First-principles data

crystal; space group; case; lab value; theory; result
Al2GaPAs2; P3m1; -; -; HSE06 hybrid DFT; calculated band gap 2.03 eV
CsCl-type SiRu; Pm-3m; -1.6% (001) biaxial strain; -; AM05; "density of states within about 0.2 eV of the Fermi level 0.109 states/eV per atom; energy relative to the unstrained cell 12.07 meV/atom; mean in-plane stress, positive in tension -9.985 GPa"
V2LaKO6; P4/mmm; -; -; r2SCAN meta-GGA; net moment 0.20 μB/atom
rock-salt PbTe; -; at 2 GPa; PbTe (Fm-3m) at ambient pressure: volume 33.60 Å³/atom (diffraction); DFT (PBEsol); volume 32.1 Å³/atom